Computed values

Nb$_{3}$Te$_{4}$ (P6$_{3}$/m) by HISS => density of states within about 0.4 eV of the Fermi level 0.243 states/eV per atom
YSi$_{3}$ (I4/mmm), tungsten on the yttrium site (W$_{Y}$) (17-fold site), 1 of 8 replaced by HSEsol => density of states within about 0.4 eV of the Fermi level 0.322 states/eV per atom
Mg$_{2}$YCu$_{9}$ (R$\bar{3}$m), gold on the copper site (Au$_{Cu}$) (site 1 of 3), Au doping level: 11.1% by OFR2 => density of states within about 0.4 eV of the Fermi level 0.437 states/eV per atom
LaMn7O12 (Im-3) by OFR2 => density of states within about 0.4 eV of the Fermi level 0.221 states/eV per atom, spin polarisation near the Fermi level 50.53 %, largest spin moment on one atom 3.818 μB; vs measured: LaMn7O12 (C2/m): ordered moment = 3.86 μB (for Mn, the largest, on the A-site manganese, at 1.5 K, by neutron diffraction, on a powder)
Fe$_{6}$Ga$_{2}$N (P4/mmm) by PBEsol => density of states within about 0.4 eV of the Fermi level 0.892 states/eV per atom, spin polarisation near the Fermi level -29.02 %, largest spin moment on one atom 2.284 μB
Ca$_{2}$Rh$_{3}$Pt (R$\bar{3}$m) by optB88-vdW => density of states within about 0.4 eV of the Fermi level 0.845 states/eV per atom
Nb2AlC MAX phase (P63/mmc), Re substituting for Al, 1 in 8 by r2SCAN => density of states within about 0.4 eV of the Fermi level 0.414 states/eV per atom
Pd$_{5}$CuSn$_{2}$ (Pbam), neutral tin antisite on the palladium site (Sn$_{Pd}$) (site 2 of 3), 32 atoms/cell by r²SCAN+SOC => density of states within about 0.4 eV of the Fermi level 0.398 states/eV per atom
delta-Pd$_{2}$Al$_{3}$ (P$\bar{3}$m1), lutetium on the palladium site (Lu$_{Pd}$), 1 of 12 replaced by PBEsol => density of states within about 0.4 eV of the Fermi level 0.249 states/eV per atom
La$_{2}$Pt$_{3}$IrSn$_{4}$ (C222) by HSE06 => density of states within about 0.4 eV of the Fermi level 0.464 states/eV per atom
La$_{6}$Bi$_{2}$AsTe$_{3}$ (P$\bar{1}$), neutral vacant tellurium site (Va$_{Te}$) (site 2 of 2), 36 atoms/cell by r2SCAN => density of states within about 0.4 eV of the Fermi level 0.499 states/eV per atom
Y$_{2}$RuAgC (P4/mmm), cadmium on the silver site (Cd$_{Ag}$), 1 of 6 replaced by r2SCAN => density of states within about 0.4 eV of the Fermi level 0.418 states/eV per atom
Ru$_{4}$Ir (P$\bar{6}$m2), palladium on the ruthenium site (Pd$_{Ru}$) (site 1 of 5), Pd doping level: 12.5% by MS-PBEl => density of states within about 0.4 eV of the Fermi level 0.875 states/eV per atom
Ti$_{2}$MoCu (Fm$\bar{3}$m), neutral vacant titanium site (Va$_{Ti}$), 32 atoms/cell by N12 => density of states within about 0.4 eV of the Fermi level 0.841 states/eV per atom
CoNi$_{2}$InSb (P$\bar{6}$m2), neutral vacant antimony site (Va$_{Sb}$), 30 atoms/cell by PBEsol+SOC => density of states within about 0.4 eV of the Fermi level 0.925 states/eV per atom, net spin moment of the cell 5.067 μB, largest spin moment on one atom 1.670 μB, largest orbital moment on one atom, in size 0.099 μB
Cu3Au-type MnNi$_{3}$, magnesium on the manganese site (Mg$_{Mn}$), Mg doping level: 25% by AM05 => density of states within about 0.4 eV of the Fermi level 1.306 states/eV per atom, spin polarisation near the Fermi level 18.78 %, net spin moment of the cell 12.61 μB, largest spin moment on one atom 2.863 μB